DFT results

Calculations on Hf (Im-3m) with DFT-PBEsol yield a volume of 21.4 Å³/atom. When Hf (P63/mmc) is measured, the volume is 22.35 Å³/atom (diffraction).
With SevenNet-l3i5 (machine-learned potential), we obtain for PbSnZr2O6 (P4/mmm) a volume of 14.8 Å³/atom.
With PBE+D3(BJ), we obtain for β-Ga<sub>2</sub>O<sub>3</sub> (biaxially strained by +3% in the (001) plane) a volume of 11.4 Å³/atom. In the lab, unstrained Ga2O3 (C2/m) shows a volume of 10.44 Å³/atom (273 K, diffraction).
Calculations on ordered Ge<sub>2.5</sub>Si<sub>0.5</sub>C (R3m) (biaxially strained by +2% in the (0001) plane) with GFN1-xTB (tight binding) yield a volume of 18.7 Å³/atom.